DFT results

Calculations on triclinic GdGa$_{18}$B$_5$N$_{24}$ (space group P1, No. 1) with HSE yield a calculated band-gap energy of 3.42 eV.

With r2SCAN+U, we obtain for hexagonal K$_2$BaNi$_2$TeO$_9$ (space group P6$_3$/mmc, No. 194) a calculated band-gap energy of 1.92 eV.

With HSE, we obtain for triclinic TaSb$_3$O$_{10}$ (space group P1, No. 1) a calculated band-gap energy of 3.43 eV.

Calculations on orthorhombic cesium zinc iodide CsZnI$_3$ (space group Cmc2$_1$, No. 36) with HSE yield a calculated band-gap energy of 4.09 eV.

Calculations on orthorhombic Zn$_2$InAsTe$_2$ (space group Imm2, No. 44) with HSE yield a calculated band-gap energy of 1.54 eV.

With r2SCAN+rVV10, we obtain for Co2Sn3Te3 (space group R32) a calculated band-gap energy of 0.00 eV.

Calculations on rhombohedral TiGe$_{23}$N$_{32}$ (space group R$\bar{3}$m, No. 166) (start: r²SCAN) with GW (G₀W₀@r2SCAN) yield a calculated band-gap energy of 3.32 eV.

With DD-r2SCANH with spin-orbit coupling, we obtain for monoclinic thallium tungsten oxide Tl$_2$WO$_4$ (space group C2, No. 5) a calculated band-gap energy of 4.99 eV.

With r²SCAN, we obtain for monoclinic Ni$_2$IrPt$_2$ intermetallic (space group P2/m, No. 10) a calculated band-gap energy of 0.00 eV.

With HSE, we obtain for tetragonal bismuth iron chloride BiFeCl$_4$ (space group P4/nnc, No. 126) a calculated band-gap energy of 3.18 eV.

Calculations on four-layer Aurivillius SrBi$_4$Ti$_4$O$_{15}$ (space group Cmc2$_1$, No. 36) with HSE yield a calculated band-gap energy of 4.09 eV.

Calculations on triclinic Bi$_8$Ge$_6$O$_{23}$(O$_2$) (space group P1, No. 1) with HSE yield a calculated band-gap energy of 4.61 eV.

Calculations on hexagonal RbAl$_6$Si$_2$F$_{27}$ (space group P$\bar{6}$m2, No. 187) with HSE yield a calculated band-gap energy of 9.35 eV.

With HSE, we obtain for Pb2HfO6 (space group P42/mnm) a calculated band-gap energy of 2.10 eV.

With HSE, we obtain for LiCuZnSiS4 (space group I-4) a calculated band-gap energy of 3.59 eV.

Calculations on trigonal lithium silver bromide LiAg$_5$Br$_6$ (space group P3m1, No. 156) with HSE yield a calculated band-gap energy of 2.29 eV.

Calculations on orthorhombic rubidium magnesium bismuth telluride RbMg$_2$BiTe (space group Pnma, No. 62) with HSE06+D3 yield a calculated band-gap energy of 1.46 eV.

With HSE, we obtain for orthorhombic strontium plutonium oxide SrPu$_2$O$_4$ (space group Pnma, No. 62) a calculated band-gap energy of 1.91 eV.

With HSE, we obtain for rhombohedral nickel aluminum titanium oxide NiAl$_6$TiO$_{12}$ (space group R$\bar{3}$, No. 148) a calculated band-gap energy of 4.34 eV.

Calculations on In2Ga4Si3O15 (space group P21/m) with HSEsol yield a calculated band-gap energy of 4.85 eV.

With r2SCAN0, we obtain for monoclinic calcium zirconium oxide Ca$_2$Zr$_3$O$_8$ (space group C2/m, No. 12) a calculated band-gap energy of 6.61 eV.

Calculations on ZnSe (space group P-3m1) with HSE yield a calculated band-gap energy of 2.92 eV. Experimentally, ZnSe (zincblende, F-43m) has a band gap of 2.7 eV (298 K).

Calculations on monoclinic NaLiMgSiTe$_4$ (space group Pc, No. 7) (start: r²SCAN) with GW (G₀W₀@r2SCAN) yield a calculated band-gap energy of 3.39 eV.

Calculations on tetragonal barium strontium titanium oxide Ba$_2$SrTi$_2$O$_7$ (space group P4/nmm, No. 129) with HSE yield a calculated band-gap energy of 3.36 eV.

Calculations on AlSi2C2N (space group P3m1) with HSE yield a calculated band-gap energy of 0.76 eV.

With r2SCANh, we obtain for tetragonal Cu$_2$S a calculated band-gap energy of 1.55 eV. When Cu2S (P21/c) is measured, the band gap is 1.2 eV (indirect).

With HSE, we obtain for orthorhombic RbAsN$_2$ (space group Cmce, No. 64) a calculated band-gap energy of 3.30 eV.

With HSE, we obtain for wolframite-type GaTaO$_4$ (space group P2/c, No. 13) a calculated band-gap energy of 5.20 eV. When it is measured, the band gap is 4.61 eV (powder, diffuse reflectance).

With HSE, we obtain for monoclinic WTeSe (space group P2$_1$/m, No. 11) a calculated band-gap energy of 0.00 eV.

With HSE, we obtain for trigonal Mg$_3$Si$_2$Te$_6$ (space group P$\bar{3}$1c, No. 163) a calculated band-gap energy of 1.98 eV.

Calculations on tetragonal WSi$_2$O$_7$ (space group P4bm, No. 100) with HSE yield a calculated band-gap energy of 4.78 eV.

Calculations on CoSbSe (space group P213) with HSE yield a calculated band-gap energy of 1.20 eV.